{"formula": "MgPbO3", "sg": "Pnma", "case": "at 5 GPa", "xc": "PBEsol+SOC", "computed VBM–CBM gap [eV]": 0.66}
{"formula": "WVGeSi3", "sg": "P4mm", "xc": "DFT-PBEsol", "density [g/cc]": 8.077, "mean nearest-neighbour (NN) spacing [Å]": 2.549, "lattice constant a [Å]": 3.193, "length of lattice vector c [Å]": 7.896, "mean bond length between the V site and its 10 nearest neighbours [Å]": 2.577}
{"formula": "ordered PbZr0.5Ti0.5O3", "sg": "#99", "xc": "DFT-PBEsol", "computed smallest direct gap [eV]": 2.735}
{"formula": "brookite TiO2", "sg": "Pbca", "case": "-1% uniaxial strain along [001]", "experiment": "TiO2 (Pbca): a = 5.145, b = 9.184, c = 5.447 Å (diffraction, on the paper's own axes); unstrained TiO2 (brookite, Pbca): density 4130 kg/m³, or 4.13 g/cm³", "xc": "DFT-PBE", "lattice constant a [Å]": 5.191, "lattice constant b [Å]": 9.299, "length of lattice vector c [Å]": 5.451, "density [g/cc]": 4.032, "mean nearest-neighbour (NN) spacing [Å]": 1.889, "shortest O–X distance (X in the first shell) [Å]": 1.867}